DFT results

According to PBEsol, substitutional tellurium on the iodine site in AgI in I4/mmm, tetragonal (under -0.8% of biaxial strain in the (001) plane, 1 in 16) has a substitution energy of 1.0 eV.

At the PBE level, the (110) surface of NbRu₂Al in P4/mmm, tetragonal (8.7 Å film) shows a work function of 4.5 eV.

According to PBEsol, tetragonal beta-Bi₂O₃ has a lattice parameter a of 7.770 Å, a length of lattice vector c of 5.550 Å, a density ρ of 9.237 g/cm³, a mean nearest-neighbor separation of 2.136 Å and a smallest interatomic separation of 2.126 Å. In the lab, Bi2O3 (P-421c) shows a = 7.73, c = 5.659 Å (diffraction) and a density of 9.14 g/cm³ (β, tetragonal).

According to MACE-MPA-0 (machine-learned potential), the (10-10) surface of 6H-ZnS in P63mc (7.5 Å film) has a surface formation energy of 0.8 J m⁻².

At the PBE level, the (110) surface of B2 RhAl in Pm3̄m, cubic (12.7 Å film) shows a mean nearest-neighbor separation of 2.553 Å, a geometric slab thickness excluding atomic radii of 10.77 Å and a smallest interatomic separation of 2.500 Å.

According to RPBE, BeTiCTe in R3m, rhombohedral has a density of states within about 0.4 eV of the Fermi energy of 0.591 states/eV per atom.

At the PBEsol level, Mg3ZnGe4O12 in C2 shows a density ρ of 4.700 g/cm³, a mean nearest-neighbor separation of 1.807 Å, a lattice parameter a of 9.633 Å, a unit cell dimension b of 8.952 Å, a length of lattice vector c of 5.177 Å and a conventional unit cell angle β of 100.7 degrees.

At the LDA level, the (11-20) surface of MoN in P63/mmc (5.6 Å film) shows a mean nearest-neighbor separation of 2.058 Å, a geometric slab thickness excluding atomic radii of 4.050 Å and a smallest interatomic separation of 2.042 Å.